Simulation summary

formula, symmetry, functional, result, lab value
HfSe4, P4/mcc, GGA-PBEsol, c33 102.0 GPa; c44 22.93 GPa; largest normal-mode wavenumber at the simulation cell's Brillouin-zone center 234.0 1/cm; ν (Hill average) 0.154; polycrystalline longitudinal sound velocity 3.454 km/s; shear sound speed (polycrystalline) 2.209 km/s, -
Y2O3, C2/m, HISS, c33 194.0 GPa; c44 93.51 GPa; ν (Hill average) 0.344; polycrystalline longitudinal sound velocity 6.439 km/s; shear sound speed (polycrystalline) 3.137 km/s; Debye temperature (elastic) 442.1 K, "Y2O3 (Ia-3): Poisson's ratio 0.299 (polycrystal, 293 K), transverse speed of sound 3.712 km/s (polycrystal, 99.7% dense, ultrasonic); Y2O3 (cubic, Ia-3): longitudinal speed of sound 6.66 km/s (polycrystal, 298 K, resonance), Debye temperature 465 K (single crystal)"
Hg2GeSiP4, I-4, GGA-PBEsol, c33 110.0 GPa; c44 53.91 GPa; largest normal-mode wavenumber at the simulation cell's Brillouin-zone center 455.9 1/cm; ν (Hill average) 0.281; polycrystalline longitudinal sound velocity 4.710 km/s; shear sound speed (polycrystalline) 2.598 km/s, -
MgCuSb, P63mc, GGA-PBEsol, c33 128.0 GPa; c44 33.47 GPa; ν (Hill average) 0.298; polycrystalline longitudinal sound velocity 4.423 km/s; shear sound speed (polycrystalline) 2.374 km/s; Debye temperature (elastic) 294.7 K, -
Y3PtZn2, P-3m1, GGA-PBEsol, c33 144.1 GPa; c44 35.12 GPa; ν (Hill average) 0.304; polycrystalline longitudinal sound velocity 4.198 km/s; shear sound speed (polycrystalline) 2.229 km/s; Debye temperature (elastic) 267.7 K, -
Ta2RuNiSn2, I-42d, r²SCAN, c33 280.4 GPa; c44 79.55 GPa; ν (Hill average) 0.298; polycrystalline longitudinal sound velocity 4.981 km/s; shear sound speed (polycrystalline) 2.671 km/s; Debye temperature (elastic) 334.9 K, -
AgCd2AlTe4, I-42m, r²SCAN, c33 55.35 GPa; c44 21.64 GPa; ν (Hill average) 0.340; polycrystalline longitudinal sound velocity 3.427 km/s; shear sound speed (polycrystalline) 1.688 km/s; Debye temperature (elastic) 176.1 K, -
Nb6InS8, P3, r²SCAN, c33 237.9 GPa; c44 70.33 GPa; ν (Hill average) 0.235, -
TlHgInBr6, P312, GGA-PBEsol, c33 15.93 GPa; c44 7.09 GPa; largest normal-mode wavenumber at the simulation cell's Brillouin-zone center 172.7 1/cm; ν (Hill average) 0.370; polycrystalline longitudinal sound velocity 2.127 km/s; shear sound speed (polycrystalline) 0.966 km/s, -
TiMo2Al2, P4/mbm, GGA-PBEsol, c33 307.4 GPa; c44 126.4 GPa; ν (Hill average) 0.245; polycrystalline longitudinal sound velocity 7.084 km/s; shear sound speed (polycrystalline) 4.117 km/s; Debye temperature (elastic) 548.5 K, -
Ti4RhPd, P4/mmm, GGA-PBEsol, c33 205.3 GPa; c44 96.68 GPa; ν (Hill average) 0.309; polycrystalline longitudinal sound velocity 5.980 km/s; shear sound speed (polycrystalline) 3.143 km/s; Debye temperature (elastic) 422.5 K, -
Nb4AlB, P4/mcc, GGA-PBEsol, c33 326.6 GPa; c44 136.5 GPa; ν (Hill average) 0.267; polycrystalline longitudinal sound velocity 6.697 km/s; shear sound speed (polycrystalline) 3.777 km/s; Debye temperature (elastic) 504.6 K, -
YCu4Zn2, I4/mmm, GGA-PBEsol, c33 219.3 GPa; c44 33.33 GPa; ν (Hill average) 0.340; polycrystalline longitudinal sound velocity 4.679 km/s; shear sound speed (polycrystalline) 2.303 km/s; Debye temperature (elastic) 318.2 K, -
La2Rh3CuGa4, P-4m2, GGA-PBEsol, c33 154.3 GPa; c44 26.50 GPa; ν (Hill average) 0.450, -
Ti4PdZn, P4/mmm, GGA-PBEsol, c33 147.2 GPa; c44 98.97 GPa; ν (Hill average) 0.315; polycrystalline longitudinal sound velocity 5.761 km/s; shear sound speed (polycrystalline) 2.993 km/s; Debye temperature (elastic) 399.2 K, -
Sc5Al3, I4/mmm, GGA-PBEsol, c33 90.58 GPa; c44 66.01 GPa; ν (Hill average) 0.259; polycrystalline longitudinal sound velocity 6.355 km/s; shear sound speed (polycrystalline) 3.625 km/s; Debye temperature (elastic) 441.9 K, -
TiPd5Cu2, I4/mmm, GGA-PBEsol, c33 233.0 GPa; c44 116.4 GPa; ν (Hill average) 0.327; polycrystalline longitudinal sound velocity 5.278 km/s; shear sound speed (polycrystalline) 2.675 km/s; Debye temperature (elastic) 372.6 K, -
HfZr6N7, I4/mmm, GGA-PBEsol, c33 607.9 GPa; c44 129.5 GPa; ν (Hill average) 0.242, -
Mg2Cu3Ga, P63/mmc, GGA-PBEsol, c33 214.4 GPa; c44 53.78 GPa; ν (Hill average) 0.239, -
ordered InP0.25Sb0.75, R3m, GGA-PBEsol, c33 87.39 GPa; c44 19.50 GPa; ν (Hill average) 0.300; Vickers hardness (empirical model) 3.259 GPa; polycrystalline longitudinal sound velocity 3.699 km/s; shear sound speed (polycrystalline) 1.979 km/s, -
MgNiP, P4/nmm, GGA-PBEsol, c33 201.1 GPa; c44 64.61 GPa; ν (Hill average) 0.278; polycrystalline longitudinal sound velocity 6.530 km/s; shear sound speed (polycrystalline) 3.620 km/s; Debye temperature (elastic) 499.5 K, -
Mg6Sn2O, P-3m1, GGA-PBEsol, c33 94.68 GPa; c44 20.20 GPa; largest normal-mode wavenumber at the simulation cell's Brillouin-zone center 337.6 1/cm; ν (Hill average) 0.303; polycrystalline longitudinal sound velocity 4.870 km/s; shear sound speed (polycrystalline) 2.591 km/s, -
Zr6MnSi2, P-62m, GGA-PBEsol, c33 143.8 GPa; c44 66.08 GPa; ν (Hill average) 0.326, -
Sr2NiCuP2, P-6m2, GGA-PBEsol, c33 121.0 GPa; c44 42.54 GPa; ν (Hill average) 0.250; polycrystalline longitudinal sound velocity 5.365 km/s; shear sound speed (polycrystalline) 3.098 km/s; Debye temperature (elastic) 379.2 K, -
Ga2Te5, I4/m, GGA-PBEsol, c33 65.84 GPa; c44 17.80 GPa; ν (Hill average) 0.160; polycrystalline longitudinal sound velocity 2.835 km/s; shear sound speed (polycrystalline) 1.803 km/s; Debye temperature (elastic) 189.7 K, -
BaCa2Mg2Sn2, R-3m, GGA-PBEsol, c33 52.31 GPa; c44 25.32 GPa; ν (Hill average) 0.203; polycrystalline longitudinal sound velocity 4.054 km/s; shear sound speed (polycrystalline) 2.475 km/s; Debye temperature (elastic) 261.7 K, -
V3C2, P4/mbm, HSE, c33 569.1 GPa; c44 192.6 GPa; largest normal-mode wavenumber at the simulation cell's Brillouin-zone center 633.0 1/cm; ν (Hill average) 0.253; polycrystalline longitudinal sound velocity 9.436 km/s; shear sound speed (polycrystalline) 5.424 km/s, -
Pd2Zn5, P4/mbm, GGA-PBEsol, c33 230.8 GPa; c44 29.38 GPa; ν (Hill average) 0.357; polycrystalline longitudinal sound velocity 4.505 km/s; shear sound speed (polycrystalline) 2.125 km/s; Debye temperature (elastic) 290.9 K, -
Ca2Cu3AlGe4, P-4m2, GGA-PBEsol, c33 167.9 GPa; c44 49.60 GPa; ν (Hill average) 0.268, -
Ti5CN4, I4/mmm, GGA-PBEsol, c33 627.5 GPa; c44 184.1 GPa; ν (Hill average) 0.215; polycrystalline longitudinal sound velocity 10.26 km/s; shear sound speed (polycrystalline) 6.185 km/s; Debye temperature (elastic) 964.8 K, "Ti5CN4 (alloy, Fm-3m): Poisson's ratio 0.212 (298 K, sound velocity)"
SrPd2P4, I4/mmm, vdW-DF-C09, c33 143.4 GPa; c44 22.97 GPa; ν (Hill average) 0.362; polycrystalline longitudinal sound velocity 5.225 km/s; shear sound speed (polycrystalline) 2.428 km/s; Debye temperature (elastic) 302.9 K, -
TiNbSb, P4/nmm, GGA-PBEsol, c33 304.6 GPa; c44 80.53 GPa; ν (Hill average) 0.266; polycrystalline longitudinal sound velocity 5.677 km/s; shear sound speed (polycrystalline) 3.207 km/s; Debye temperature (elastic) 404.0 K, -